Calculated properties

Formula  Space group  System  Theory  Result  measured
K2Ca2AsBi  P4mm  -  LDA  B_0 22 GPa  -
HfTaN2  P-3m1  -  PBE  N(E) within ~0.2 eV of E_F 0.426 states/eV per atom; average v_F 4.787 10⁵ m/s  -
LaYGa2O6  P4/mmm  -  PBE  CBM effective mass 0.56 m_e  -
SnGeO4  Cmmm  -3% uniaxial strain along [001]  GW (G0W0@PBE)  theoretical direct band gap 2.876 eV  -
MnIn2O4  Fd-3m  -1.5% biaxial strain in the (001) plane  AM05+U  magnetization M 0.00 Bohr magnetons per atom  -
rock-salt BaS  Fm-3m  -  PBE  mean atomic volume 33.4 A^3/atom  volume = 32.58 Å³/atom (diffraction)
Co3NiGe4  R3  -0.8% biaxial strain in the (0001) plane  r2SCAN  theoretical electronic band gap 0.00 eV  -
GaAlN2  P3m1  +0.5% biaxial strain in the (0001) plane  PBEsol  lattice parameter along the a axis 3.163 Å; unit-cell edge length c 5.088 Å; density 4.698 g cm⁻³; average nearest-neighbor distance ⟨d_NN⟩ 1.913 Å; shortest Al–neighbor distance in the first coordination shell 1.900 Å; maximum distance from Al to its first-shell neighbors 1.913 Å  -
NiCu3Al3  Cm  -2.25% uniaxial strain along [010]  PBEsol  maximum distance from Ni to its first-shell neighbors 3.100 Å; avg. transverse strain ε_T 1.189 %  -
Fe2Pt3PdNi2  Pmm2  -1.6% uniaxial strain along [001]  PBEsol  N(E) within ~0.2 eV of E_F 0.927 states/eV per atom; spin polarisation near the Fermi level -52.18 %; largest atomic spin magnetic moment 3.097 μ_B; strain-induced change in total energy 1.878 meV per atom; uniaxial tensile stress (negative in compression) -2.683 GPa  -
SnGe2Te3  Cm  -2% biaxial strain in the (100) plane  PBE  lattice parameter along the a axis 19.15 Å; lattice constant b 4.231 Å; unit-cell edge length c 4.422 Å; density 6.118 g cm⁻³; average nearest-neighbor distance ⟨d_NN⟩ 2.877 Å; shortest Te–neighbor distance in the first coordination shell 2.825 Å  -
In3Al2As5  I-4m2  on the lattice of In3Al2P5  PBEsol  hole eff. mass (directional harmonic avg.) 0.151 m_e  -